C11H4O3S2 (P21): calculated and measured properties

Volume
- calculated, r2SCAN+rVV10: 11.62 Å³/atom
- expt.: 12.20 Å³/atom (173 K, diffraction)